Simulation summary

| crystal | symmetry | case | expt. | theory | remark | formation energy per atom [eV atom⁻¹] |
|---|---|---|---|---|---|---|
| orthorhombic Rh₅Sn | Cmmm, no. 65 | - | - | N12 | doubtful: it includes the strain energy of another functional's geometry | -0.2 |
| Mg8Ga | I4/mmm | - | - | PBEsol | - | 0.0 |
| monoclinic HfTe₈TiZr₂ | P2/m, no. 10 | ultrathin sheet, thickness 1 layer | - | rev-vdW-DF2 | doubtful: it includes the strain energy of another functional's geometry | -0.7 |
| tetragonal Cd₃S₃Te₂Zn₂ | I4̄m2, no. 119 | - | - | PBEsol | - | -0.5 |
| monoclinic CdGe₂Na₆ | C2/m, no. 12 | - | - | r2SCAN+SOC | - | -0.1 |
| orthorhombic AgCo₆Cu₇ | Amm2, no. 38 | - | - | LDA | doubtful: it includes the strain energy of another functional's geometry | 0.2 |
| monoclinic O₃RuTi | P2₁/m, no. 11 | - | - | rev-vdW-DF2 | doubtful: it includes the strain energy of another functional's geometry | -2.0 |
| tetragonal Cl₄SrZn | I4₁/a, no. 88 | - | - | PBEsol | - | -1.9 |
| monoclinic As₄Nb₃Se₄Ta | C2, no. 5 | - | - | PBEsol | - | -0.6 |
| orthorhombic MoN₄Nb₃ | Amm2, no. 38 | - | - | SOGGA | doubtful: it includes the strain energy of another functional's geometry | -1.2 |
| LiAl3In2S4Se4 | P-4 | - | - | LDA | doubtful: it includes the strain energy of another functional's geometry | -0.9 |
| monoclinic HgPbS₃Zn | C2, no. 5 | - | - | PBEsol | - | -0.4 |
| monoclinic nickel phosphorus triselenide | C2/m, no. 12 | - | - | r2SCAN | not the ground state; doubtful: it includes the strain energy of another functional's geometry | -0.3 |
| ZrNb2V3Ir2 | C2 | - | - | r2SCAN | - | -0.5 |
| monoclinic As₅Hf₂PY₄ | Cm, no. 8 | - | - | PBEsol | - | -1.4 |
| monoclinic AlKSSe | C2, no. 5 | - | - | PBEsol+D3(BJ) | - | -1.3 |
| monoclinic HgMgSeTe₃Zn₂ | Pm, no. 6 | - | - | HSE06 | doubtful: it includes the strain energy of another functional's geometry | -0.7 |
| VRh2Pt | Ama2 | - | - | r2SCAN+SOC | doubtful: it includes the strain energy of another functional's geometry | -0.5 |
| trigonal N₇Nb₄Ta₃ | P3m1, no. 156 | - | - | HSE06 | - | -1.3 |
| monoclinic Ba₂CaGa₂P₄ | C2/m, no. 12 | - | - | PET-OMat-S+D3(BJ) (machine-learned potential) | - | -0.9 |
| orthorhombic Pb₃SSn₂Te₄ | Imm2, no. 44 | - | - | LDA | - | -0.4 |
| MgCu5 | C2/m | - | - | SG4 | doubtful: it includes the strain energy of another functional's geometry | 0.0 |
| cubic Br₁₂Cs₃Pb₄Rb | Im3̄m, no. 229 | - | - | PET-OMAD-S (machine-learned potential) | - | -1.4 |
| orthorhombic PbSn₃Ti₁₂ | Imm2, no. 44 | - | - | vdW-DF-C09 | doubtful: it includes the strain energy of another functional's geometry | -0.3 |
| orthorhombic GeIr | Pnma, no. 62 | - | formation enthalpy -66.2 kJ/mol (by direct synthesis calorimetry) | LDA | - | -0.3 |
| trigonal AlO₄W | P3̄m1, no. 164 | - | - | PBEsol | - | -2.1 |
| monoclinic S₃SbSc | C2/m, no. 12 | - | - | r2SCAN | doubtful: it includes the strain energy of another functional's geometry | -1.1 |
| tetragonal MnPt₃Si₄Sr₂ | P4̄m2, no. 115 | - | - | AM05 | - | -0.8 |
| orthorhombic MoSSe | Pnnm, no. 58 | - | - | PET-OMat-S+D3(BJ) (machine-learned potential) | - | -0.9 |
| ScCu3Ag2 | R3m | - | - | r2SCAN | - | -0.1 |
| orthorhombic S₂SeZn₃ | Cmc2₁, no. 36 | - | - | PBEsol | - | -0.8 |
| tetragonal CdCu₆O₁₂Sn₄Zn | I4mm, no. 107 | - | - | r2SCAN+rVV10 | - | -0.9 |